r²SCAN run on YRu6As4 [P-6m2], Pb substituting for As (9-fold site), 1 in 12 finished: lattice constant a = 7.198 angstrom, c-axis length = 3.848 angstrom, avg. dopant–NN distance (9 neighbors) = 2.673 angstrom, relative variation of the volume per atom = 2.480 %
r²SCAN run on ordered Zr0.5Ti1.5CS [P3m1], neutral vacancy on the zirconium sublattice, 32-atom cell, from the pure elements finished: ΔE_f = 4.42 eV
r²SCAN run on Mn2AlSi, thin (100)-oriented layer, about 8 Å thick (on the ordered crystal's own axes), with In for the outermost Al finished: D(E) averaged from about 0.2 eV below to about 0.2 eV above E_F = 0.307 states/eV per atom, spin polarization around the Fermi energy = -52.91 %, max. atomic spin moment m_s = 3.424 μ_B
GGA-PBEsol run on Zr3PdZn8 [Cm], neutral Zn vacancy (site 1 of 4), 36-atom cell, from the pure elements finished: ΔE_f = 0.99 eV
PBEsol+D3 run on matlockite-type BaFI(100) slab [P4/nmm], 4.6 Å film finished: calculated electronic band gap = 4.81 eV
PET-OMat-S (machine-learned potential) run on MgLa2Al7 [P-4m2], cadmium on the aluminum site (site 1 of 5), 1 in 28 finished: substitution energy = -0.10 eV
r²SCAN run on Pt2NiSi4(11-20) slab [R-3m], 9.4 Å film finished: electron work function = 4.97 eV
GGA-PBEsol run on Ni3CuAl2 [P4/mmm] finished: V/N = 11.4 Å³/atom
GGA-PBEsol run on CoPtSi [F-43m] finished: lowest q = 0 optical phonon frequency ν_opt (minus sign if imaginary) = 232.4 cm^-1
HSE run on Li4UO5 [I4/m], selenium on the oxygen site (next to 5 Li and 1 U), 1 in 20 finished: calculated widest band gap in the vicinity of the Fermi level = 3.029 eV, calculated HOMO-LUMO energy gap ΔE_HL = 3.029 eV
MACE-MPA-0 (machine-learned potential) run on LaAg2Al2 [I4/mmm] (remark: without LO-TO splitting) finished: highest optical phonon frequency at Γ = 296 cm^-1
GGA-PBEsol run on TaMn2Si(110) slab [Fm-3m], 8.2 Å film finished: average distance from each atom to its closest neighbor = 2.486 angstrom, geometric slab thickness excluding atomic radii = 6.323 angstrom, closest atom–atom distance = 2.468 angstrom
mBEEF run on CdPbO3(0001) slab [R-3], 10.0 Å film finished: calculated electronic band gap = 0.98 eV
TASK run on Cs2Fe2TeI7 [P1], close pair (remark: not the ground state) finished: calculated widest band gap in the vicinity of the Fermi level = 0.826 eV, calculated HOMO-LUMO energy gap ΔE_HL = 0.826 eV
HSE run on AgCu2 [Cm], neutral vacancy on the silver sublattice (site 1 of 3), 36-atom cell finished: D(E) averaged from about 0.4 eV below to about 0.4 eV above E_F = 0.235 states/eV per atom
GGA-PBEsol run on CaCuPtO4 [Imma], neutral vacancy on the copper sublattice, 28-atom cell, from the pure elements finished: ΔE_f = 1.14 eV
r²SCAN run on ordered Al0.5Ga0.5N(11-20) slab [P3m1], 7.9 Å film finished: calculated electronic band gap = 2.54 eV
PET-OMat-S (machine-learned potential) run on ordered Hf0.5Zr0.5TaSi [I4mm] finished: lowest q = 0 optical phonon frequency ν_opt (minus sign if imaginary) = 102.8 cm^-1
GGA-PBEsol run on Nb5Fe4Si4 [I4/m], neutral niobium-on-silicon antisite defect, 26-atom cell, from the pure elements finished: ΔE_f = 4.40 eV
HSE run on FeCo2Pt5Ni2 [P2/m], (110) surface, 4.6 Å film finished: net spin moment = 1.21 μB per atom
r²SCAN run on Sr2MgCu3As4 [P-4m2], neutral vacancy on the magnesium sublattice, 40-atom cell finished: average outward movement of the atoms coordinating the defect site = -0.039 angstrom, maximum atomic displacement in the host lattice = 0.204 angstrom
PET-OMat-S (machine-learned potential) run on Pt9NiSi5 [I-4m2], neutral vacancy on the silicon sublattice (site 1 of 3), 30-atom cell, from the pure elements finished: ΔE_f = 1.93 eV
GGA-PBEsol run on BaSr2Mg2In2 [R-3m], (11-20) surface, 7.8 Å film finished: electron work function = 3.03 eV
r²SCAN run on L12 Fe3Ga finished: D(E) averaged from about 0.4 eV below to about 0.4 eV above E_F = 0.455 states/eV per atom, spin polarization around the Fermi energy = -44.74 %, max. atomic spin moment m_s = 2.586 μ_B [lab value: Fe3Ga (Fm-3m): ordered moment = 1.7 μB (for Fe)]